Simulation summary

We ran PBEsol+DMFT on B1 NbC (biaxial ε_∥ = -0.8%, (110) plane) and found that its calculated bandgap is 0.0 eV. Measurements on unstrained NbC (Fm-3m) find a band gap of 0 eV (a metal, no gap).
We ran DFT-PBEsol on trigonal Nb4Mo3Ni2 (P-3m1, #164) (uniaxial strain ε = -0.75% along [1-100]) and found that its V/N is 15 Å^3/atom.
We ran PBEsol+SOC on Cs2LiOsC6N6 (Fm-3m) and found that its electronic DOS in a window of about ±0.4 eV centered on the Fermi energy is 0.301 states/eV per atom.
We ran DFT-PBEsol on monoclinic Ba4Sn3Ge9 (Cm, #8) (uniaxial strain ε = -0.8% along [001]) and found that its calculated bandgap is 0.0 eV.
When monoclinic MgSiO3 (P2_1/c, #14) (biaxial ε_∥ = +2%, (100) plane) is calculated with DFT (LDA), the calculated minimum direct energy gap is 4.717 eV. When unstrained MgSiO3 (enstatite, Pbca) is measured, the band gap is 8.8 eV (300 K, normal-incidence specular reflectance).
We ran DFT-PBEsol on tetragonal GdNiPb2 (P4/nmm, #129) and found that its net spin moment is 1.8 Bohr magnetons per atom.
When cubic AlIrNiGa (F-43m, #216) is calculated with PET-OMat-S (machine-learned potential), the E_f is -0.6 eV atom⁻¹.
We ran DFT (r2SCAN) on LaInS3 (Cmc21) and found that its orientationally averaged effective hole mass (harmonic average) is 0.867 m0.